Simulation summary

With r2SCAN+SOC, we obtain for cubic Zr$_{2}$C in Fd$\bar{3}$m, No. 227 (keeping the Ti$_{2}$C lattice) a mean density of states in a window of roughly ±0.4 eV centred on E$_{F}$ of 0.524 states/eV per atom. With DFT-r2SCAN, we obtain for monoclinic Mg$_{2}$La$_{2}$Ag$_{2}$Si$_{3}$Ge in C2, No. 5 a mean density of states in a window of roughly ±0.4 eV centred on E$_{F}$ of 0.377 states/eV per atom, a maximum zone-centre phonon frequency ω$_{max}$ of the modelled cell of 410.7 1/cm and a MgLaAgSi$_{2}$–MgLaAgGe$_{2}$ mixing energy (I$\bar{4}$m2 endmembers as reference) of 0.983 meV/atom. Calculations on orthorhombic TaNb$_{2}$Hg$_{6}$In$_{3}$ in Cmmm, No. 65 (keeping the TaNb$_{2}$Au$_{6}$In$_{3}$ lattice) with HISS yield a mean density of states in a window of roughly ±0.4 eV centred on E$_{F}$ of 0.464 states/eV per atom. Calculations on monoclinic Nb$_{4}$TaW in P2/m, No. 10 with optB88-vdW yield a mean density of states in a window of roughly ±0.4 eV centred on E$_{F}$ of 1.167 states/eV per atom. With SCAN+rVV10, we obtain for tetragonal Be$_{2}$TeO in P$\bar{4}$m2, No. 115 a mean density of states in a window of roughly ±0.4 eV centred on E$_{F}$ of 0.123 states/eV per atom. With vdW-DF-cx, we obtain for orthorhombic Ba$_{6}$SrCa$_{2}$Zn$_{3}$ in Cmm2, No. 35 (under biaxial strain of +3% in the (001) plane) a mean density of states in a window of roughly ±0.4 eV centred on E$_{F}$ of 1.234 states/eV per atom. With vdW-DF2, we obtain for monoclinic HfTi$_{5}$Mo$_{2}$Ga$_{4}$ in C2/m, No. 12 a mean density of states in a window of roughly ±0.4 eV centred on E$_{F}$ of 0.629 states/eV per atom. With DFT (LDA), we obtain for monoclinic Al$_{2}$Nb$_{4}$MoW$_{5}$ in Cm, No. 8 a mean density of states in a window of roughly ±0.4 eV centred on E$_{F}$ of 0.739 states/eV per atom. Calculations on orthorhombic HfPtGa$_{2}$ in Cmcm, No. 63 with rev-vdW-DF2 yield a mean density of states in a window of roughly ±0.4 eV centred on E$_{F}$ of 0.363 states/eV per atom. With r2SCAN+D3(BJ), we obtain for HfTe2Se in P21/m a mean density of states in a window of roughly ±0.4 eV centred on E$_{F}$ of 0.227 states/eV per atom, a maximum zone-centre phonon frequency ω$_{max}$ of the modelled cell of 206.5 1/cm and a HfSe$_{3}$–HfTe$_{3}$ mixing energy (P21/m endmembers as reference) of 5.808 meV/atom. With DFT (LDA), we obtain for trigonal Hf$_{3}$ZrSe$_{5}$Te$_{3}$ in P3m1, No. 156 a mean density of states in a window of roughly ±0.4 eV centred on E$_{F}$ of 0.240 states/eV per atom. Calculations on monoclinic WNi$_{3}$Pt in Cm, No. 8 with DFT-r2SCAN yield a mean density of states in a window of roughly ±0.4 eV centred on E$_{F}$ of 0.919 states/eV per atom, a maximum zone-centre phonon frequency ω$_{max}$ of the modelled cell of 249.4 1/cm and a WNi$_{4}$–WPt$_{4}$ mixing energy (I4/m endmembers as reference) of -33.69 meV/atom. Calculations on orthorhombic Ti$_{3}$Ta$_{2}$NbMo$_{3}$Al$_{3}$ in Cmm2, No. 35 with TPSS yield a mean density of states in a window of roughly ±0.4 eV centred on E$_{F}$ of 0.569 states/eV per atom. With DFT (LDA), we obtain for rock-salt ZrN in Fm$\bar{3}$m, No. 225 a mean density of states in a window of roughly ±0.4 eV centred on E$_{F}$ of 0.297 states/eV per atom. With DFT-HSE06, we obtain for orthorhombic LaNdRh$_{4}$Pt$_{6}$ in Immm, No. 71 a mean density of states in a window of roughly ±0.4 eV centred on E$_{F}$ of 0.521 states/eV per atom, a DOS spin polarization near E$_{F}$ of 0.45 % and a highest spin moment of any atom of 1.009 μB. With GAM, we obtain for Ti6Nb2Pd3Pt in I4mm a mean density of states in a window of roughly ±0.4 eV centred on E$_{F}$ of 1.381 states/eV per atom. With DFT-PBEsol, we obtain for trigonal GaAl$_{5}$N$_{5}$P in P3m1, No. 156 a mean density of states in a window of roughly ±0.4 eV centred on E$_{F}$ of 0.086 states/eV per atom. Calculations on tetragonal ordered Sn$_{0.375}$Ge$_{0.625}$ in I$\bar{4}$2m, No. 121 with DFT-HSE06 yield a mean density of states in a window of roughly ±0.4 eV centred on E$_{F}$ of 0.382 states/eV per atom and a maximum zone-centre phonon frequency ω$_{max}$ of the modelled cell of 179.6 1/cm. Calculations on tetragonal LaNb$_{2}$Ru$_{3}$ in P4/mmm, No. 123 with AM05 yield a mean density of states in a window of roughly ±0.4 eV centred on E$_{F}$ of 0.681 states/eV per atom. Calculations on tetragonal Hf$_{3}$TiTa$_{4}$Ge$_{4}$ in I4mm, No. 107 with DFT-PBEsol yield a mean density of states in a window of roughly ±0.4 eV centred on E$_{F}$ of 0.438 states/eV per atom, a maximum zone-centre phonon frequency ω$_{max}$ of the modelled cell of 253.6 1/cm and a HfTaGe–TiTaGe mixing energy (P4/nmm endmembers as reference) of 8.318 meV/atom. Calculations on cubic InNiSb in F$\bar{4}$3m, No. 216 with LAK yield a mean density of states in a window of roughly ±0.4 eV centred on E$_{F}$ of 0.355 states/eV per atom. With DFT-HSE06, we obtain for W2ZnO4 in Fd-3m a mean density of states in a window of roughly ±0.4 eV centred on E$_{F}$ of 0.289 states/eV per atom. With PBEsol+D3(BJ), we obtain for trigonal Ga$_{3}$N$_{2}$As in P3m1, No. 156 (under biaxial strain of +2% in the (10$\bar{1}$0) plane) a mean density of states in a window of roughly ±0.4 eV centred on E$_{F}$ of 0.122 states/eV per atom. With DFT-r2SCAN, we obtain for orthorhombic Pd$_{2}$SO in Fmmm, No. 69 a mean density of states in a window of roughly ±0.4 eV centred on E$_{F}$ of 0.245 states/eV per atom, a VRH shear modulus G of 24.69 GPa, a Young's modulus E in the Hill approximation of 69.76 GPa, a maximum zone-centre phonon frequency ω$_{max}$ of the modelled cell of 483.8 1/cm, a PdO–PdS mixing energy (P42/mmc endmembers as reference) of 81.04 meV/atom and a Voigt-Reuss-Hill Poisson ratio ν$_{VRH}$ of 0.413. In the lab, SrRuO3 (Pnma) shows an ordered moment of 1.4 μB (for Ru, at a low temperature, by neutron diffraction, on a powder). Calculations on cubic SrRuO3 in Pm-3m with DFT-r2SCAN yield a mean density of states in a window of roughly ±0.4 eV centred on E$_{F}$ of 0.273 states/eV per atom, a DOS spin polarization near E$_{F}$ of -55.92 %, a maximum zone-centre phonon frequency ω$_{max}$ of the modelled cell of 710.2 1/cm and a highest spin moment of any atom of 1.268 μB. Calculations on tetragonal Rh$_{3}$Al in P4/mbm, No. 127 with DFT-PBEsol yield a mean density of states in a window of roughly ±0.4 eV centred on E$_{F}$ of 0.855 states/eV per atom. Calculations on tetragonal Zr$_{5}$ScRu$_{2}$Pt$_{4}$ in I4mm, No. 107 with rev-vdW-DF2 yield a mean density of states in a window of roughly ±0.4 eV centred on E$_{F}$ of 0.723 states/eV per atom. With DFT-r2SCAN, we obtain for monoclinic La$_{6}$SbPSe$_{4}$ in C2/m, No. 12 (keeping the La$_{6}$AsPSe$_{4}$ lattice) a mean density of states in a window of roughly ±0.4 eV centred on E$_{F}$ of 0.467 states/eV per atom. With DFT-PBEsol, we obtain for monoclinic MnVCo$_{6}$Ga$_{4}$ in C2/m, No. 12 a mean density of states in a window of roughly ±0.4 eV centred on E$_{F}$ of 0.643 states/eV per atom, a DOS spin polarization near E$_{F}$ of 30.58 %, a VRH shear modulus G of 83.88 GPa, a Young's modulus E in the Hill approximation of 221.8 GPa, a maximum zone-centre phonon frequency ω$_{max}$ of the modelled cell of 300.8 1/cm and a highest spin moment of any atom of 2.893 μB. With TPSS, we obtain for trigonal Ta$_{3}$NbV$_{2}$C$_{6}$ in P3m1, No. 156 a mean density of states in a window of roughly ±0.4 eV centred on E$_{F}$ of 0.417 states/eV per atom. With DFT-HSE06, we obtain for monoclinic Cd$_{3}$Au$_{3}$Ag$_{2}$ in C2/m, No. 12 a mean density of states in a window of roughly ±0.4 eV centred on E$_{F}$ of 0.238 states/eV per atom and a maximum zone-centre phonon frequency ω$_{max}$ of the modelled cell of 155.8 1/cm. With optB86b-vdW+SOC, we obtain for FeAl2 in Fmmm a mean density of states in a window of roughly ±0.4 eV centred on E$_{F}$ of 0.580 states/eV per atom, a highest spin moment of any atom of 0.909 μB and a maximum on-site orbital magnetic moment (absolute value) of 0.021 μB.